Relaxed structures from a DFT study of Al on Si's site in SiO2 (P3221)

They can include metastable forms and reference structures, such as a clean host or a free molecule. Learned potentials proposed many of the starting structures, and made any amorphous part.

A periodic cell (48 O and 24 Si atoms), relaxed in HSE06:
72
Lattice="-4.9196 -8.521 0 -9.8392 0 0 0 0 -10.8317" pbc="T T T"
Si -13.442 -6.277 -10.817
Si -10.99 -2.007 -10.82
O -11.981 -6.042 -10.186
O -7.04 -6.035 -10.202
O -4.623 -1.758 -10.181
O -9.543 -1.75 -10.164
O -9.508 -6.719 -9.664
O -7.082 -2.523 -9.697
O -2.165 -2.496 -9.664
O -4.593 -6.778 -9.647
Si -10.968 -6.511 -9.022
Si -6.056 -6.53 -9.024
Si -8.52 -2.257 -9.024
Si -3.619 -2.255 -9.019
O -11.455 -7.901 -8.373
O -6.591 -7.906 -8.382
O -9.042 -3.634 -8.375
O -4.14 -3.632 -8.372
O -10.922 -5.387 -7.866
O -5.995 -5.411 -7.865
O -8.412 -1.137 -7.869
O -3.548 -1.132 -7.862
Si -7.528 -8.516 -7.22
Si -9.984 -4.25 -7.22
Si -5.068 -4.267 -7.217
Si -7.477 -0.001 -7.219
O -13.324 -7.376 -6.577
O -8.457 -7.369 -6.579
O -10.918 -3.106 -6.582
O -6.014 -3.14 -6.567
O -9.062 -4.876 -6.054
O -4.13 -4.887 -6.061
O -6.555 -0.63 -6.054
O -1.679 -0.614 -6.056
Si -13.443 -6.264 -5.415
Si -8.541 -6.258 -5.414
Si -10.983 -1.991 -5.419
Si -6.063 -2.019 -5.407
O -7.092 -6.018 -4.757
O -4.602 -1.808 -4.767
O -9.52 -1.748 -4.793
O -12.011 -5.991 -4.733
O -9.552 -6.767 -4.265
O -4.63 -6.785 -4.285
O -7.074 -2.493 -4.243
O -2.129 -2.489 -4.244
Si -10.994 -6.519 -3.597
Si -6.069 -6.522 -3.615
Si -8.536 -2.252 -3.618
Si -3.589 -2.272 -3.603
O -11.522 -7.904 -2.969
O -6.589 -7.894 -2.957
O -9.074 -3.63 -2.986
O -4.07 -3.656 -2.938
O -5.965 -5.399 -2.463
O -8.475 -1.139 -2.453
O -3.54 -1.135 -2.459
O -10.892 -5.423 -2.418
Si -9.964 -4.263 -1.8
Si -5.033 -4.27 -1.799
Si -7.531 -0.006 -1.806
Si -2.603 -0.003 -1.803
O -13.381 -7.389 -1.151
O -5.97 -3.12 -1.174
O -8.457 -7.389 -1.149
O -10.901 -3.139 -1.133
O -8.991 -4.87 -0.664
O -6.595 -0.633 -0.654
O -4.132 -4.896 -0.618
O -1.672 -0.637 -0.65
Si -8.502 -6.253 -0.003
Si -6.068 -2.01 -0.01

A periodic cell (48 O and 24 Si atoms), relaxed in DD-RSH-CAM with forces of up to 0.27 eV/Å left:
72
Lattice="-4.9196 -8.521 0 -9.8392 0 0 0 0 -10.8317" pbc="T T T"
Si -8.563 -6.326 -10.819
Si -3.662 -6.313 -10.801
Si -11.012 -2.058 -10.801
Si -6.101 -2.039 -10.824
O -7.158 -6.091 -10.114
O -12.099 -6.03 -10.104
O -9.606 -1.807 -10.106
O -4.688 -1.796 -10.137
O -4.698 -6.797 -9.691
O -9.636 -6.733 -9.715
O -7.144 -2.494 -9.71
O -2.231 -2.476 -9.686
Si -11.033 -6.476 -9.005
Si -6.104 -6.522 -9.002
Si -8.546 -2.242 -9.002
Si -3.649 -2.227 -9.01
O -6.573 -7.857 -8.277
O -11.513 -7.815 -8.295
O -9.014 -3.587 -8.293
O -4.131 -3.566 -8.302
O -5.972 -5.354 -7.928
O -10.891 -5.329 -7.909
O -8.412 -1.099 -7.903
O -3.541 -1.076 -7.913
Si -5.055 -4.269 -7.213
Si -9.966 -4.25 -7.199
Si -7.5 -0.006 -7.196
Si -2.616 0.001 -7.195
O -13.354 -7.457 -6.481
O -8.448 -7.403 -6.527
O -5.983 -3.19 -6.503
O -10.88 -3.133 -6.532
O -4.142 -4.968 -6.111
O -9.084 -4.936 -6.065
O -6.569 -0.699 -6.102
O -1.739 -0.69 -6.058
Si -8.592 -6.292 -5.394
Si -3.663 -6.303 -5.394
Si -6.12 -2.051 -5.396
Si -1.211 -2.033 -5.394
O -12.102 -6.047 -4.688
O -7.191 -6.047 -4.684
O -9.654 -1.759 -4.685
O -4.72 -1.823 -4.662
O -9.646 -6.775 -4.303
O -4.729 -6.748 -4.298
O -7.2 -2.49 -4.312
O -2.254 -2.539 -4.303
Si -11.042 -6.509 -3.592
Si -6.129 -6.5 -3.588
Si -3.645 -2.278 -3.581
Si -8.593 -2.23 -3.594
O -11.529 -7.854 -2.9
O -6.604 -7.845 -2.885
O -9.081 -3.575 -2.9
O -4.108 -3.622 -2.867
O -10.893 -5.376 -2.482
O -5.993 -5.359 -2.487
O -8.446 -1.105 -2.475
O -3.491 -1.137 -2.483
Si -9.966 -4.288 -1.787
Si -5.064 -4.282 -1.778
Si -7.518 -0.014 -1.785
Si -2.583 -0.038 -1.782
O -8.44 -7.492 -1.066
O -13.349 -7.437 -1.085
O -5.981 -3.168 -1.109
O -10.884 -3.224 -1.044
O -9.016 -4.987 -0.716
O -6.591 -0.692 -0.681
O -1.642 -0.723 -0.694
O -4.187 -4.972 -0.644

A periodic cell (1 Al, 48 O and 23 Si atoms, charge +3, net moment 2 μB), relaxed in HSE06 with forces of up to 0.14 eV/Å left:
72
Lattice="-4.9196 -8.521 0 -9.8392 0 0 0 0 -10.8317" pbc="T T T"
Si -10.943 -2.014 -10.606
O -6.878 -6.166 -10.28
O -12.011 -5.665 -10.312
O -4.564 -1.797 -10.302
O -9.51 -6.306 -9.895
O -9.547 -1.653 -9.806
O -4.439 -6.816 -9.659
O -6.992 -2.435 -9.626
O -2.176 -2.481 -9.513
Si -10.998 -6.185 -9.194
Si -5.933 -6.669 -9.068
Si -3.688 -2.223 -9.016
Si -8.399 -2.346 -8.93
O -11.397 -7.646 -8.697
O -6.549 -8.026 -8.46
O -8.845 -3.707 -8.258
O -4.304 -3.535 -8.315
O -5.917 -5.588 -7.885
O -10.906 -5.232 -7.907
O -3.71 -1.027 -7.93
O -8.063 -1.317 -7.475
Si -7.607 -8.473 -7.308
Al -12.116 -8.216 -7.32
Si -5.017 -4.449 -7.221
Si -9.934 -4.19 -7.152
O -6.658 -1.365 -6.947
O -8.496 -7.239 -6.753
O -10.762 -2.932 -6.618
O -3.869 -5.1 -6.284
O -6.019 -3.694 -6.212
O -1.867 -0.556 -6.067
O -12.745 -7.516 -5.903
O -9.142 -4.857 -5.924
Si -8.526 -6.267 -5.464
Si -6.28 -2.322 -5.487
Si -1.387 -1.95 -5.433
Si -13.384 -6.204 -5.211
O -7.078 -6.114 -4.801
O -4.999 -1.672 -4.789
O -11.89 -5.838 -4.551
O -2.57 -2.662 -4.601
O -7.55 -2.282 -4.576
O -10.029 -1.588 -4.431
O -9.513 -6.873 -4.313
O -4.613 -6.573 -4.117
Si -3.866 -2.262 -3.741
Si -6.141 -6.514 -3.56
Si -8.789 -2.094 -3.575
Si -10.821 -6.596 -3.461
O -4.42 -3.624 -3.077
O -11.471 -7.95 -2.965
O -6.531 -7.934 -2.931
O -9.119 -3.556 -2.95
O -3.507 -1.2 -2.587
O -6.237 -5.383 -2.411
O -8.479 -1.088 -2.376
O -10.759 -5.477 -2.311
Si -12.435 -8.479 -1.768
Si -5.261 -4.229 -1.829
Si -2.539 -0.152 -1.847
Si -9.901 -4.235 -1.749
O -8.421 -7.546 -1.153
O -13.296 -7.245 -1.22
O -6.163 -3.06 -1.193
O -8.701 -4.886 -0.776
O -10.684 -3.263 -0.783
O -4.307 -4.838 -0.684
O -1.614 -0.792 -0.685
O -6.596 -0.548 -0.592
Si -8.29 -6.353 -0.12
Si -3.608 -6.143 -0.062
Si -6.056 -1.95 -0.032
